First-principles data

compound	space group	system	observed	functional	remark	result
Ba2SrRuO6	I4/m	-	-	DFT-HSE06	not the ground state	volume 15 Å³/atom
TiRhNiCu	Pmmm	-	-	DFT-PBEsol	-	density of states within about 0.2 eV of the Fermi level 0.276 states/eV per atom; mean Fermi velocity 2.978 10⁵ m/s; shear modulus (Hill average) 101.6 GPa; Young's modulus (Hill average) 262.9 GPa; Poisson's ratio (Hill average) 0.294; longitudinal speed of sound in a polycrystal 6.176 km/s
Al5C3N	P63mc	+1% biaxial strain in the (0001) plane	unstrained Al5C3N (P63mc): volume = 11.22 Å³/atom (diffraction)	DFT-PBEsol	-	volume 12 Å³/atom
MoNi	P4/nmm	-	-	MS-B86bl	-	formation energy 0.1 eV/atom
MnPt2	Immm	-	-	OFR2	not the ground state	formation energy -0.3 eV/atom
CdZn3S3Se	P3m1	-	-	DFT-PBEsol	-	static dielectric constant 10
Fr2Li3I5	C2/m	-	-	DFT-r2SCAN	-	formation energy -1.6 eV/atom
Ga2Se2S	Cm	-4.5% biaxial strain in the (100) plane, other dimensions held	-	r2SCAN+D3(BJ)	without LO-TO splitting	highest zone-center phonon 374 cm-1